Computed values

At the BEEF-vdW level, LuPt2Ni (space group P4/mmm, No. 123) shows a formation enthalpy of -0.83 eV per atom.
According to PBEsol, VMn2 (space group Fd-3m, No. 227) has a B0 of 272 GPa.
According to PBEsol, BaV2SnO6 (space group P4/mmm, No. 123) has a net magnetization of 0.05 Bohr magnetons per atom.
At the PBEsol level, Pt3Au3NiSn (space group Amm2) shows a cell volume per atom of 15.8 Å³/atom.
At the MACE-MPA-0 (machine-learned potential) level, Re3ZrS4Te4 (space group R3m) shows a cell volume per atom of 23.2 Å³/atom.
According to r²SCAN+D3(BJ), Hf3Ti2Se7Te3 (space group P3m1, No. 156) has a formation enthalpy of -1.28 eV per atom.
According to PET-OMat-S (machine-learned potential), Hf2TiNb3C2 (space group P3m1, No. 156) has a B0 of 146 GPa.
At the WC level, Ta5Nb4 (space group I4/mmm) (+3% uniaxial strain along [001]) shows a N(E) within ~0.2 eV of EF of 1.435 states/eV per atom.
According to HSE06, Ca5MgSe6 (space group P-62m) has a calculated band gap Eg of 3.20 eV.
At the rVV10 level, C22H12S4 (space group P-1, No. 2) (at 3 GPa) (remark: doubtful: the cell isn't fully relaxed) shows a cell volume per atom of 9.6 Å³/atom. As measured, C22H12S4 (P-1) at ambient pressure has a volume of 10.92 Å³/atom (93 K, diffraction).
According to PBEsol, CaCdPH (space group P63mc, No. 186) (+1% biaxial strain in the (0001) plane) has a conduction-band effective mass of 0.45 m_0.
According to AK13, PNO2F6 (space group C2/m) (+2% biaxial strain in the (001) plane) has a calculated band gap Eg of 3.22 eV.
At the B1WC level, KFeO6Br (space group P312) (at 5 GPa) shows a largest on-site spin moment of 1.776 μB.
According to PBEsol, Ni4AuSn5 (space group P4/mmm) has a formation enthalpy of -0.03 eV per atom.
According to PET-OMAD-S (machine-learned potential), Cd3Be2Se4Te (space group Imm2, No. 44) has a cell volume per atom of 23.9 Å³/atom.
At the WC level, MgCuF6 (space group C2/m, No. 12) (remark: doubtful: it includes the strain energy of another functional's geometry) shows a formation enthalpy of -1.89 eV per atom.